Within r²SCAN, ZnInSnN3 [C222] is found to have a formation energy of -0.1 eV/atom.
Ba3Sr4V2O11 [I4/mmm] was studied in r2SCAN+U+rVV10, where its formation energy equals -3.0 eV/atom.
Within r²SCAN, LuNiSi2 [Immm] is found to have a formation energy of -0.8 eV/atom.
Cu3Mn2O4F2 [C2/m] was studied in r²SCAN, where its formation energy equals -1.5 eV/atom.
Within PBE, Mg2Pt [Fddd] is found to have a formation energy of -0.7 eV/atom. When Mg2Pt (I4/mcm) is measured, the formation enthalpy is -195.6 kJ/mol (powder, 298 K, solution calorimetry in tin).
Within r²SCAN, SmCd3 [Fm-3m] is found to have a formation energy of -0.4 eV/atom.
Sr3CaO4 [Pm-3m] was studied in r²SCAN, where its formation energy equals -3.0 eV/atom.
Within r²SCAN, O3-type NaCrS2 [R-3m] is found to have a formation energy of -1.3 eV/atom.
Na2BeCl4 [Pnma] was studied in r2SCAN0, where its formation energy equals -2.0 eV/atom. In experiments on Na2BeCl4 (phase not stated), the formation enthalpy is -1324.2 kJ/mol, or -1.9606 eV/atom (298 K).
Within r2SCAN+rVV10, Cu2ZnGeTe4 [I-4] is found to have a formation energy of -0.2 eV/atom.
Within r2SCAN+rVV10, PbBi2O4 [I4/mmm] is found to have a formation energy of -1.1 eV/atom.
Within r²SCAN, β-Ti3Au [Pm-3n] is found to have a formation energy of -0.4 eV/atom.